{"formula": "SnSc₂Te₄", "sg": "R-3m, No. 166", "xc": "rVV10", "lowest optical phonon at the zone centre (negative if imaginary) [cm⁻¹]": 39.41}
{"formula": "Co₂Pd₂Fe", "sg": "R3m, No. 160", "xc": "EAM (force field)", "remark": "without LO-TO splitting", "top optical phonon [cm-1]": 282}
{"formula": "Pb₂TiSnO₆", "sg": "P4mm, No. 99", "xc": "TPSS", "remark": "doubtful", "mean electron mass [m_e]": 0.78}
{"formula": "ScInO₃", "sg": "R32, No. 155", "xc": "r²SCAN", "hole mass (harmonic mean over directions) [m_e]": 1.435}
{"formula": "Pd2Si", "sg": "Fm-3m", "xc": "SevenNet-0 (machine-learned potential)", "bulk modulus [GPa]": 164}
{"formula": "ordered Na₀.₅K₀.₅Cl", "sg": "P4/mmm, No. 123", "xc": "SevenNet-0 (machine-learned potential)", "volume [Å³/atom]": 28}
{"formula": "W₂CoSi", "sg": "F-43m, No. 216", "xc": "PBE", "lowest optical phonon at the zone centre (negative if imaginary) [cm⁻¹]": 158.4}
{"formula": "ordered TiSe₀.₅S₀.₅", "sg": "Pmm2, No. 25", "xc": "GFN1-xTB (tight binding)", "computed band gap [eV]": 0.0}
{"formula": "VMoSe₃S", "sg": "P3m1, No. 156", "case": "at 3 GPa", "xc": "r²SCAN+rVV10", "net moment [μB/atom]": 0.2}
{"formula": "Ni₄Pt₂Si₃", "sg": "Amm2, No. 38", "xc": "PBE", "density of states within about 0.2 eV of the Fermi level [states/eV per atom]": 0.243}
{"formula": "Y₂ScGaN₄", "sg": "P4mm, No. 99", "xc": "PBEsol", "density [g/cm³]": 5.745, "mean distance to the nearest neighbour [Å]": 2.160, "lattice constant a [Å]": 3.328, "lattice constant c [Å]": 9.097, "mean distance from the Ga site to its 6 nearest neighbours [Å]": 2.281}
{"formula": "KTiPCl", "sg": "R3m, No. 160", "xc": "PBE", "mean Fermi velocity [10⁵ m/s]": 0.999, "largest spin moment on one atom [μB]": 0.671}
{"formula": "Sc₂TaVAl₂As₂", "sg": "Pm, No. 6", "xc": "PBE", "computed band gap [eV]": 0.0}
{"formula": "β-Sn₃N₄", "sg": "P6₃/m, No. 176", "expt.": "Sn3N4 (γ, spinel, Fd-3m): density 7.42 g/cm³", "xc": "PBE", "lattice constant a [Å]": 8.941, "lattice constant c [Å]": 3.471, "density [g/cm³]": 5.696, "mean distance to the nearest neighbour [Å]": 2.052}
{"formula": "TaV2CN2", "sg": "Amm2", "case": "-1.6% biaxial strain in the (001) plane", "xc": "r²SCAN", "volume [Å³/atom]": 9}
{"formula": "zinc-blende InN", "expt.": "InN (P63mc): volume 15.39 Å³/atom (diffraction)", "xc": "GFN1-xTB (tight binding)", "volume [Å³/atom]": 17}
{"formula": "ordered WS₀.₅Se₁.₅", "sg": "Pmm2, No. 25", "xc": "r²SCAN+D3(BJ)", "volume [Å³/atom]": 20}
{"formula": "Sn₂GeSiO₈", "sg": "Pm, No. 6", "xc": "GW (G0W0@PBE)", "computed band gap [eV]": 2.8}
{"formula": "CsCdF₂I", "sg": "Pmmm, No. 47", "case": "-1% biaxial strain in the (001) plane", "xc": "PBE", "longest distance from F to its first shell of neighbours [Å]": 2.297, "strain normal to the (001) plane [%]": 0.882}
{"formula": "Sn2Ge2Se3Te", "sg": "Pm", "case": "+1.6% uniaxial strain along [010], other dimensions held", "xc": "rev-vdW-DF2", "mean electron mass [m_e]": 0.29}
{"formula": "TaNbO₅", "sg": "P2₁/m, No. 11", "case": "+3.6% biaxial strain in the (001) plane, other dimensions held", "xc": "PBEsol", "mean distance to the nearest neighbour [Å]": 1.968, "shortest distance from Ta to its first shell of neighbours [Å]": 1.955, "longest distance from Ta to its first shell of neighbours [Å]": 2.127}
{"formula": "TiSiC₂", "sg": "P6₃mc, No. 186", "xc": "PBE", "remark": "doubtful", "hole mass (harmonic mean over directions) [m_e]": 1.630}
{"formula": "NbWS4", "case": "sheet", "xc": "GFN1-xTB (tight binding)", "remark": "without LO-TO splitting", "top optical phonon [cm-1]": 412}
{"formula": "Cu2ClBr", "sg": "P3m1", "xc": "PBEsol", "remark": "doubtful: it includes the strain energy of another functional's geometry", "energy of formation [eV/atom]": -0.3}
{"formula": "ordered InP₀.₂₅Sb₀.₇₅", "sg": "Cm, No. 8", "case": "+0.8% biaxial strain in the (010) plane", "xc": "PBEsol", "computed band gap [eV]": 0.0}
{"formula": "Y₂CdP₂Br₂", "sg": "R3m, No. 160", "case": "+0.75% biaxial strain in the (0001) plane", "xc": "r²SCAN", "volume [Å³/atom]": 30}
{"formula": "ordered Ta₀.₅Nb₀.₅W", "sg": "P2/m, No. 10", "xc": "PBE", "density of states within about 0.2 eV of the Fermi level [states/eV per atom]": 0.728}
{"formula": "ordered In₀.₅Ga₀.₅P", "sg": "P-4m2, No. 115", "case": "on the lattice of InGaAs2", "expt.": "unstrained In0.5Ga0.5P (alloy, F-43m): highest zone-centre phonon 372 cm⁻¹ (infrared transmission)", "xc": "PW91", "remark": "without LO-TO splitting", "top optical phonon [cm-1]": 282}
{"formula": "GeSiO4", "sg": "Cmmm", "case": "+1.5% shear strain between [001] and [010]", "xc": "HSE06@PBE", "computed smallest direct gap [eV]": 4.627}
{"formula": "purple plague (Al2Au)", "sg": "Fm-3m", "xc": "PBE", "density of states within about 0.2 eV of the Fermi level [states/eV per atom]": 0.310, "mean Fermi velocity [10⁵ m/s]": 10.95}
{"formula": "CaCd₂PSb", "sg": "P3m1, No. 156", "xc": "PBEsol", "computed band gap [eV]": 0.0}
{"formula": "beta-PbO₂", "expt.": "density 9.4 g/cm³ (plattnerite (tetragonal)), a = 4.941, c = 3.374 Å (plattnerite)", "xc": "PBEsol", "density [g/cm³]": 9.306, "mean distance to the nearest neighbour [Å]": 2.174, "lattice constant a [Å]": 4.999, "lattice constant c [Å]": 3.416, "mean distance from the Pb site to its 6 nearest neighbours [Å]": 2.181}